Simulation summary

Calculations on rhombohedral Hf₂ZrCN [No. 160] with r²SCAN yield a mean atomic volume of 14.7 Å^3/atom.

Calculations on trigonal Zn₆S₂Se₃Te [No. 156] with MACE-MPA-0 (machine-learned potential) yield a mean atomic volume of 23.5 Å^3/atom.

Calculations on beta-NiZn [No. 221] with GGA-PBE yield a mean atomic volume of 12.1 Å^3/atom. Experimentally, it has a volume of 12.30 Å³/atom (diffraction).

Calculations on trigonal CdZnS₂ [No. 156] with GGA-PBEsol yield a mean atomic volume of 22.0 Å^3/atom.

Calculations on tetragonal PbSn₄ [No. 119] with GGA-PBE yield a mean atomic volume of 38.4 Å^3/atom.

Calculations on orthorhombic YCuOS [No. 25] (+2.4% biaxial strain parallel to (001)) with r²SCAN yield a mean atomic volume of 17.4 Å^3/atom.

With GGA-PBE, we obtain for Ga-II [No. 220] (-1.5% axial strain in the [110] direction) a mean atomic volume of 18.9 Å^3/atom. In experiments on unstrained Ga (Cmcm), the volume is 18.63 Å³/atom (220 K, diffraction).

With WC, we obtain for orthorhombic BaTiSe₃ [No. 38] a mean atomic volume of 25.3 Å^3/atom.